cinnabar cadmium(II) telluride, Mg substituting for Cd (MgCd), 1 out of 12 by HSE06 → calculated largest eigenvalue gap in the neighborhood of the Fermi level 1.030 eV, calculated energy gap between occupied and unoccupied states 1.030 eV; vs measured: undoped CdTe (F-43m): band gap 1.45 eV (bulk)
Ni3Sn2Sb in Cmcm, (100) surface, 17.7 Å film by HSE06 → calculated energy band gap 0.00 eV
Y3Ge2Si2 in C2/m by vdW-DF3-opt1 → DOS near EF (about ±0.2 eV) 0.447 states/eV per atom
Zr4CN3 in P-1, neutral vacancy on the Zr sublattice (VZr) (site 5 of 5), 32-site supercell by LDA → DOS near EF (about ±0.4 eV) 0.243 states/eV per atom
CsLaTe2 in R3m, (11-20) face, 11.7 Å thin film by HISS → calculated energy band gap 2.36 eV
TiRuSi in Pnma, Sb substituting for Si (SbSi), with 12.5% antimony by LDA → DOS near EF (about ±0.4 eV) 0.597 states/eV per atom
orthorhombic YVO3 by r2SCAN → highest spin magnetic moment among all atomic sites 1.617 μB; vs measured: ordered moment 1.6 μB (distorted perovskite, below 71 K, for V, neutron scattering)
YSc4Ir5 in P4/mmm, neutral Sc antisite on the Y site (ScY), 40-site supercell by HSE06 → calculated energy gap between occupied and unoccupied states 0.000 eV
Mg3Sc3Pd2Au in P-62m by HSE06 (remark: doubtful: it includes the strain energy of another functional's geometry) → ΔEf -0.66 eV per atom
HfSnSi2O8 in Cmmm, neutral Hf antisite on the Si site (HfSi), 24-site supercell by HSE06 → mean outward relaxation of the nearest neighbours around the defect 0.200 angstrom, largest displacement magnitude among host-lattice atoms 0.375 angstrom
HfNb2VN4 in P3m1, (11-20) surface, 7.4 Å film by PBEsol → DOS near EF (about ±0.2 eV) 0.593 states/eV per atom, spin polarisation near the Fermi level -7.87 %, highest spin magnetic moment among all atomic sites 0.859 μB
ZrTiCSe in P-6m2, neutral vacancy on the Se sublattice (VSe) (next to 6 Zr), 32-atom supercell, referenced to the pure elements by r2SCAN → energy of formation 3.72 eV
MgZn2F6 in P-31m, (10-10) face, 17.7 Å thin film by vdW-DF3-opt2 (remark: doubtful: it includes the strain energy of another functional's geometry) → surface energy γ 0.82 J/m2
Sc6Ru5Sn in C2/m, Lu substituting for Sc (9-fold site), 1 in 12 by r2SCAN → DOS near EF (about ±0.4 eV) 0.403 states/eV per atom
Ti2Ta2Ru3Cu in R3m, (11-20) surface, 10.9 Å film by vdW-DF2 (remark: doubtful: it includes the strain energy of another functional's geometry) → surface energy γ 1.62 J/m2
TaW3S6Se2 in Pmm2, As substituting for Se (AsSe), 1 out of 4 by r²SCAN+D3(BJ) → energy of substitution 1.71 eV
BaSnNb2O8 in C2/m, (100) face, 13.5 Å thin film by HSE03 → electron affinity 4.14 eV
Fe6Co2N, slab cut parallel to the (101) plane, thickness ≈ 8 Å, indices referred to the ordered cell by PBEsol → total magnetic moment per atom 1.98 μ_B/atom
TaFeB in P-62m by vdW-DF2 → calculated energy band gap 0.00 eV
FePd3 in I4/mmm by PBEsol → bulk elastic modulus 199 GPa; vs measured: FePd3 (atomically ordered cubic (Cu3Au type), Pm-3m): bulk modulus 188 GPa (single crystal, high-pressure single-crystal neutron diffraction)
2H-TaSe2 in P63/mmc by SG4 → DOS near EF (about ±0.4 eV) 0.645 states/eV per atom
Ba3Cu2Si4 in C2/m, neutral Si antisite on the Cu site (SiCu), 27-atom supercell, referenced to the pure elements by SevenNet-0 (machine-learned potential) → energy of formation -0.26 eV
AlAsSiS in P3m1, two-dimensional (2D) nanosheet, layer count 3 by HSE06+D3 (remark: doubtful) → electron affinity 5.26 eV
ordered Ta0.75Nb0.25Se2 in R3m by vdW-DF2 (remark: doubtful: it includes the strain energy of another functional's geometry) → energy relative to the composition-weighted average of TaSe2 and NbSe2 in their R3m forms -7.240 meV per atom
ordered Au2Sn0.5Ge0.5Sb in Imma by PBEsol → ΔEf -0.04 eV per atom
CaMgYZn in P4mm by PET-OMAD-S (machine-learned potential) → average volume per atom 25.3 Å3/atom
infinite-layer barium cuprate, Se substituting for O (SeO), 1 out of 16 by r2SCAN → lattice constant a 4.043 angstrom, unit-cell edge length c 3.879 angstrom, ⟨dNN⟩ (dopant site, 2-fold coordination) 2.227 angstrom, lattice volume change on a per-atom basis 5.193 %
KNaC2 in Pnma, #62, substitutional Rb on the K site, 1 in 8 by r²SCAN+D4 → energy of substitution 0.13 eV
ZrTa2C3 in I4/mmm, (001) face, 20.3 Å thin film by r2SCAN → DOS near EF (about ±0.2 eV) 0.326 states/eV per atom
Sc3ZnAl3Ge2 in P-62m, (10-10) face, 5.9 Å thin film by HSE06 → calculated energy band gap 0.00 eV
Y2IrAl3 in P63/mmc, Sc substituting for Y, 1 in 12 by PBEsol → DOS near EF (about ±0.4 eV) 0.603 states/eV per atom
gamma-tellurium(IV) oxide in P212121, H substituting for O (HO) (next to 1 Te), 1 out of 16 by r2SCAN → net spin magnetic moment per cell 0.999 μB, highest spin magnetic moment among all atomic sites 0.285 μB